According to HSE06, L12 Pd<sub>3</sub>Y (Pm-3m) has a density of states within about 0.2 eV of the Fermi level of 0.228 states/eV per atom and a mean Fermi velocity of 8.343 10⁵ m/s.
According to N12, Sc<sub>4</sub>Pd<sub>2</sub>AgIn (R-3m) has a density of states within about 0.2 eV of the Fermi level of 0.720 states/eV per atom.
According to r2SCAN, LaNiRhSi<sub>2</sub> (I-4m2) has a density of states within about 0.2 eV of the Fermi level of 0.864 states/eV per atom.
According to PBEsol, D03 Mn<sub>3</sub>Si (remark: doubtful) has a density of states within about 0.2 eV of the Fermi level of 0.969 states/eV per atom, a mean Fermi velocity of 1.837 10⁵ m/s, a spin polarisation near the Fermi level of 75.31 % and a largest spin moment on one atom of 2.200 μB. When it is measured, the ordered moment is 0.19 μB (single crystal, for Mn, single-crystal neutron diffraction).
At the PBEsol+SOC level, the (10-11) surface of U2N3 (P-3m1) (8.3 Å film) shows a density of states within about 0.2 eV of the Fermi level of 1.586 states/eV per atom, a largest spin moment on one atom of 1.385 μB and a largest orbital moment on one atom, in size of 1.759 μB.
At the r2SCAN level, the (100) facet of Au<sub>3</sub>Cu (I4/mmm) (thickness t = 9.9 Å) shows a density of states within about 0.2 eV of the Fermi level of 0.255 states/eV per atom.
According to BEEF-vdW, the (10-11) facet of Au<sub>6</sub>Cu<sub>7</sub> (R-3m) (thickness t = 12.6 Å) (remark: doubtful) has a density of states within about 0.2 eV of the Fermi level of 0.325 states/eV per atom.
At the r2SCAN+rVV10 level, the (100) facet of Ge<sub>2</sub>NbSi<sub>2</sub>Ti (C2) (thickness t = 8.5 Å) shows a density of states within about 0.2 eV of the Fermi level of 0.497 states/eV per atom.
According to PBEsol, Co<sub>7</sub>Mn<sub>3</sub> (P4/mmm) (remark: not the ground state; doubtful) has a density of states within about 0.2 eV of the Fermi level of 1.262 states/eV per atom, a spin polarisation near the Fermi level of -33.36 %, a shear modulus (Hill average) of 148.7 GPa, a Young's modulus (Hill average) of 374.9 GPa, an elastic constant C11 of 495.8 GPa and an elastic constant C12 of 75.17 GPa.
According to PBEsol, the (100) facet of Cu<sub>3</sub>Ge (I4/mmm) (thickness t = 11.0 Å) (remark: doubtful) has a density of states within about 0.2 eV of the Fermi level of 0.300 states/eV per atom.
According to HSE06, the (100) facet of BaIrRhSn<sub>2</sub> (I-4m2) (thickness t = 6.7 Å) (remark: doubtful) has a density of states within about 0.2 eV of the Fermi level of 0.364 states/eV per atom.
At the SOGGA level, DyPd2Sn (Fm-3m) shows a density of states within about 0.2 eV of the Fermi level of 2.398 states/eV per atom, a mean Fermi velocity of 1.181 10⁵ m/s, a spin polarisation near the Fermi level of -79.61 % and a largest spin moment on one atom of 4.697 μB. As measured, DyPd2Sn (Fm-3m) has an ordered moment of 6.7 μB (L2_1 (Heusler), for Dy).
According to HSE06, the (100) facet of C<sub>6</sub>Ta<sub>5</sub>W (C2/m) (thickness t = 14.1 Å) has a density of states within about 0.2 eV of the Fermi level of 0.209 states/eV per atom.
At the PBEsol level, the (10-10) facet of InPt<sub>4</sub>Sc<sub>3</sub> (R-3m) (thickness t = 6.6 Å) shows a density of states within about 0.2 eV of the Fermi level of 0.573 states/eV per atom.
According to r2SCAN, a film with its surfaces parallel to the (110) planes of Au<sub>3</sub>CuHf<sub>2</sub> (~7 Å thick, outermost Au replaced by Hg) has a density of states within about 0.2 eV of the Fermi level of 0.435 states/eV per atom.
According to BLYP, the (100) facet of MnSb<sub>2</sub>Sr (P4/nmm) (thickness t = 4.4 Å) (remark: not the ground state) has a density of states within about 0.2 eV of the Fermi level of 0.499 states/eV per atom, a spin polarisation near the Fermi level of -34.77 % and a largest spin moment on one atom of 3.644 μB.